First-principles data

| Crystal | Functional | Volume per atom [A^3/atom] | observed |
|---|---|---|---|
| cubic strontium dichloride | r²SCANh | 28.5 | volume = 28.23 Å³/atom (diffraction) |